DFT results

When Nb4Rh5As5 (space group C2, monoclinic) is calculated with HSE06, the calculated max. energy gap near E_F is 1.474 eV and the calculated occupied-unoccupied gap is 1.474 eV.
We ran HSE06 on an Ag atom occupying a W lattice site (Ag_W) (5-fold site) in triclinic La2W2O9 (1 in 4) and found that its calculated max. energy gap near E_F is 2.099 eV, its calculated occupied-unoccupied gap is 2.099 eV, its net magnetic moment of the simulation cell (spin only) is 1 Bohr magnetons and its largest local magnetic moment (spin contribution) is 0.809 Bohr magnetons.
We ran HSE06+D3(BJ) on ZrSnS4 (space group C2/m, monoclinic) and found that its calculated max. energy gap near E_F is 1.846 eV and its calculated occupied-unoccupied gap is 1.846 eV.
When Cd3Zn3S2Se4 (space group Pm, monoclinic) is calculated with vdW-DF3-opt1, the calculated max. energy gap near E_F is 0.539 eV and the calculated occupied-unoccupied gap is 0.539 eV.
We ran HSE06 on Si substituting for Al (next to 4 As) in Al3As2Sb (space group Pmn21) (1 in 12) and found that its calculated max. energy gap near E_F is 0.810 eV and its calculated occupied-unoccupied gap is 0.000 eV.
When a Cd atom occupying a Nb lattice site (Cd_Nb) in cubic double perovskite Sr2AlNbO6 (1 in 4) is calculated with PBEsol (remark: doubtful: the moment doesn't fit the electron count, so bands are partly filled on this k-mesh), the calculated max. energy gap near E_F is 2.822 eV and the calculated occupied-unoccupied gap is 0.000 eV.
We ran LDA on a neutral Se interstitial in LaAgSeTe (space group R-3m) (32-atom cell) and found that its calculated max. energy gap near E_F is 0.924 eV and its calculated occupied-unoccupied gap is 0.924 eV.
We ran HSE06 on a neutral F interstitial (F_i) in NaSr3Be3B3O9F4 (space group R3m, rhombohedral) (46-atom cell) and found that its calculated max. energy gap near E_F is 4.937 eV, its calculated occupied-unoccupied gap is 1.957 eV, its net magnetic moment of the simulation cell (spin only) is 1 Bohr magnetons and its largest local magnetic moment (spin contribution) is 0.376 Bohr magnetons.
We ran LDA on a neutral missing S atom (v_S) (site 2 of 6) in Mg3Pb5S8 (space group Amm2, orthorhombic) (32-atom cell) and found that its calculated max. energy gap near E_F is 0.471 eV and its calculated occupied-unoccupied gap is 0.471 eV.
We ran r2SCANh on a Ca atom occupying a Sr lattice site (Ca_Sr) in Sr2ScTaO6 (space group C2/m, monoclinic) (1 in 6) and found that its calculated max. energy gap near E_F is 4.886 eV and its calculated occupied-unoccupied gap is 4.886 eV.
We ran r2SCAN on a neutral missing Sr atom (v_Sr) in SrBeAsH (space group P4/nmm, tetragonal) (32-atom cell) and found that its calculated max. energy gap near E_F is 1.545 eV and its calculated occupied-unoccupied gap is 0.000 eV.
We ran PBEsol on a P atom occupying a Se lattice site (P_Se) (site 3 of 4) in ordered Cd0.75Hg0.25Se (space group Pm, monoclinic) (12.5% P) and found that its calculated max. energy gap near E_F is 0.217 eV and its calculated occupied-unoccupied gap is 0.000 eV.
When Bi substituting for As in cubic BAs (space group F-43m) (1 in 27) is calculated with PBEsol, the calculated max. energy gap near E_F is 0.999 eV and the calculated occupied-unoccupied gap is 0.999 eV. Experiment gives undoped BAs (zincblende, F-43m) a band gap of 1.83 eV (single crystal, UV-Vis transmission).
We ran r2SCAN+D3(BJ) on YZnAsO (space group R-3m) and found that its calculated max. energy gap near E_F is 1.141 eV and its calculated occupied-unoccupied gap is 1.141 eV. In the lab, YZnAsO (P4/nmm) shows a band gap of 1.9 eV (optical).
When V substituting for Si in reidite (ZrSiO4) (space group I41/a) (1 in 4) is calculated with HSE06, the calculated max. energy gap near E_F is 2.872 eV, the calculated occupied-unoccupied gap is 2.872 eV, the net magnetic moment of the simulation cell (spin only) is 1 Bohr magnetons and the largest local magnetic moment (spin contribution) is 0.792 Bohr magnetons. In experiments on undoped ZrSiO4 (body-centred tetragonal, I41/amd), the band gap is 6.5 eV (approximate).
We ran PBE0 on MgCu2SiSe4 (space group Pmn21, orthorhombic) and found that its calculated max. energy gap near E_F is 2.792 eV and its calculated occupied-unoccupied gap is 2.792 eV.